Simulation summary

crystal	space group	case	observed	method	remark	result
BaCO3 (barium carbonate)	R3m, #160	-	BaCO3 (Pnma): volume 15.19 Å³/atom (diffraction)	r²SCAN+rVV10	-	average volume per atom 14.4 Å³/atom
PtS2 (platinum disulfide)	P21/c, #14	-	PtS2 (P-3m1): volume 18.26 Å³/atom (diffraction)	r²SCAN+D4	-	average volume per atom 19.9 Å³/atom
MnCl3 (manganese(III) chloride)	C2/m, #12	-	-	HSE06	-	calculated band-gap energy 2.25 eV
Rb4Ni3PtF12	P4/mmm, #123	-	-	r²SCAN+U	-	magnetic moment 0.00 μB/atom
LiBeH3	Pnma, #62	-	-	PBE	-	formation energy per atom -0.12 eV atom⁻¹
Fe3VO6	R3, #146	start: r²SCAN	-	spin-polarised G0W0 from r²SCAN	-	E(lowest empty d) − E_CBM (G0W0, r2SCAN starting point) 0.00 eV
C3H3S2I	P21/m, #11	-	-	r²SCAN+D4	-	formation energy per atom 0.04 eV atom⁻¹
PaAs2	P4/nmm, #129	-	-	r2SCAN	-	modulus of rigidity 63 GPa; elastic modulus (E) 160 GPa
CuCoF6	C2/m, #12	-	-	r²SCAN+U	-	magnetic moment 0.25 μB/atom
NaMnMoN3	Cc, #9	-	-	HSE06	-	calculated minimum direct band gap 2.64 eV; density 4.19 g/cm³
K2LiCrI6	P-3m1, #164	-	-	r²SCAN+rVV10	-	average volume per atom 37.0 Å³/atom
AlHSe	I212121, #24	-	-	r²SCAN+rVV10	-	density 2.93 g/cm³; formation energy ΔEcp relative to the most competing phases 132 meV per atom; E_coh 3.38 eV atom⁻¹
Na5Lu3Fe2O10	C2/m, #12	-	-	r²SCAN+U	the magnetic order is undecided	magnetic moment 0.50 μB/atom
TlAlTe2	I-4m2, #119	-	-	r²SCAN+rVV10	-	average volume per atom 31.8 Å³/atom
Mg4CdPb	Amm2, #38	-	-	r2SCAN	-	magnetic moment 0.00 μB/atom
Sr2CuCoO4	P42/mcm	-	-	r2SCAN	-	calculated band-gap energy 0.29 eV